DFT results

We ran HSE06 on SnGe2SiO8 (P2, no. 3) and found that its computed widest gap near the Fermi level is 4.161 eV and its computed gap between filled and empty levels is 4.161 eV. When a V_{Si}^× center in WSiC2 (P63mc, no. 186) (32-atom host supercell, chemical potentials taken from the elemental phases) is calculated with PBEsol, the defect formation energy is 4.16 eV. When a 2D sheet of V2MoO8 (Cm, no. 8) (1-layer slab) is calculated with LDA, the mean electron mass is 0.92 m_e. When a neutral Sn vacancy in MgSnN2 (P-6m2) (32-atom cell, from the pure elements) is calculated with PET-OMAD-S (machine-learned potential), the defect formation energy is 6.83 eV. When SrCa (Pm-3m) is calculated with PET-OMAD-S (machine-learned potential), the volume is 45.5 Å³/atom. We ran PBE on a neutral Ge-on-Co antisite in CoNiGe4 (R-3m) (24-atom cell, from the pure elements) (remark: doubtful: it includes the strain energy of another functional's geometry) and found that its defect formation energy is 2.47 eV. When an Al_{Cd} center (site 4 of 4) in Cd4Zn2Se3Te3 (Cm, no. 8) (x_Al = 12.5%) is calculated with PBE, the lattice constant a is 16.34 Å, the lattice constant b is 4.441 Å, the lattice constant c is 10.50 Å, the mean distance from the doped site to its 4 nearest neighbours is 2.542 Å and the change in volume per atom is -0.339 %. We ran PET-MAD-S 1.6 (machine-learned potential) on GaAlNP (R3m, no. 160) and found that its volume is 15.5 Å³/atom. We ran LDA on the (110) surface of chalcopyrite CuGaSe2 (I-42d) (5.9 Å film) and found that its ionization energy is 5.50 eV. When a (100)-oriented Ni2Au surface (C2/m, no. 12) (19.6 Å slab) is calculated with LDA, the density of states within about 0.2 eV of the Fermi level is 1.635 states/eV per atom, the spin polarisation near the Fermi level is -75.64 % and the largest spin moment on one atom is 0.666 μB. When a P_{In}^× center in ordered Al0.25In0.75P (P-43m, no. 215) (simulation box of 32 atoms) is calculated with PBEsol, the computed widest gap near the Fermi level is 0.455 eV and the computed gap between filled and empty levels is 0.455 eV. Experiment gives Al0.25In0.75P (alloy, P63mc) a band gap of 2.05 eV (nanostructure, 300 K, cathodoluminescence). We ran PBE+D3 on a sheet of Sn4SeS7 (P3m1) (1 layer) (remark: doubtful) and found that its ionization energy is 6.62 eV. When a (0001)-oriented corundum-type In2O3 surface (12.3 Å slab) is calculated with PBEsol, the ionization energy is 6.66 eV. Experimentally, In2O3 (Ia-3) has an ionisation energy of 8.15 eV. When a (100)-oriented Mg2Cd2HgTeSe4 surface (C2, no. 5) (4.8 Å slab) is calculated with optB88-vdW, the computed band gap is 1.40 eV. We ran PBE on a (110)-oriented chalcopyrite MgSiN2 surface (8.1 Å slab) and found that its electron affinity is 2.75 eV. When Fe2Co2PtNi7 (Pmm2, no. 25) is calculated with PBE (remark: doubtful: it includes the strain energy of another functional's geometry), the energy of formation is -0.05 eV/atom. When Ga-I is calculated with PBE, the density of states within about 0.2 eV of the Fermi level is 0.205 states/eV per atom. When a Na_{Rb} center in rock-salt RbH (substituted fraction x = 1/27) is calculated with MACE-MPA-0 (machine-learned potential), the substitution energy is 0.37 eV. We ran HSE06 on a (010)-oriented Sc4AlInN6 surface (Cmmm, no. 65) (20.2 Å slab) and found that its ionization energy is 4.43 eV. When NaAlSSe (R3m, no. 160) is calculated with PBE (remark: doubtful), the hole mass (harmonic mean over directions) is 0.475 m_e. We ran LDA on a (110)-oriented ordered Sn0.75Si0.25 surface (I-42d, no. 122) (8.4 Å slab) and found that its work function is 4.58 eV. When a 2D sheet of Sn4SSe2Te (Pm, no. 6) (1-layer slab) is calculated with rev-vdW-DF2, the hole mass (harmonic mean over directions) is 0.171 m_e. When the (110) surface of Ge2N2O (Cmc21) (4.9 Å film) is calculated with vdW-DF-cx, the electron affinity is 4.64 eV. When a (010)-oriented BaSrCuO3 surface (Imm2, no. 44) (8.0 Å slab) is calculated with LDA, the mean distance to the nearest neighbour is 2.083 Å, the distance between the film's outermost nuclei is 6.321 Å and the shortest distance between two atoms is 1.852 Å. We ran vdW-DF-cx on a neutral C vacancy (next to 4 Ta and 2 Zr) in ZrTa4C5 (I4/m) (30-atom cell) and found that its density of states within about 0.4 eV of the Fermi level is 0.326 states/eV per atom. We ran PBEsol on SrCaSn (Pnma, no. 62) and found that its lattice constant a is 8.302 Å, its lattice constant b is 5.132 Å and its lattice constant c is 9.517 Å. As measured, it has a = 8.421, b = 5.168, c = 9.685 Å (single crystal, single-crystal X-ray diffraction, on the paper's own axes). When a (110)-oriented B1 ZrN surface (4.8 Å slab) is calculated with LDA, the work function is 3.44 eV. Measurements on ZrN (Fm-3m) find a work function of 3.9 eV. When a (001)-oriented Y2O3 surface (P-421c, no. 114) (8.8 Å slab) is calculated with PBEsol, the electron affinity is 1.66 eV. When Y2O3 (Ia-3) is measured, the electron affinity is 1.84 eV. We ran PBE on the (11-20) surface of theta-TaN (P-6m2) (7.4 Å film) and found that its surface energy is 3.07 J/m2. When a (10-10)-oriented PtAu surface (R-3m, no. 166) (4.1 Å slab) is calculated with EAM (force field), the surface energy is 1.60 J/m2. We ran PBE on a V_{In}^× center (site 2 of 2) in In2GaAs3 (P3m1, no. 156) (24-atom host supercell, chemical potentials taken from the elemental phases) (remark: doubtful) and found that its defect formation energy is 2.92 eV. We ran PBEsol on LaYAl2O6 (R32, no. 155) and found that its density is 5.998 g/cm³, its mean distance to the nearest neighbour is 1.983 Å, its lattice constant a is 5.309 Å, its lattice constant c is 12.85 Å, its mean distance from La to its 12 nearest neighbours is 2.658 Å and its mean distance from Y to its 12 nearest neighbours is 2.651 Å.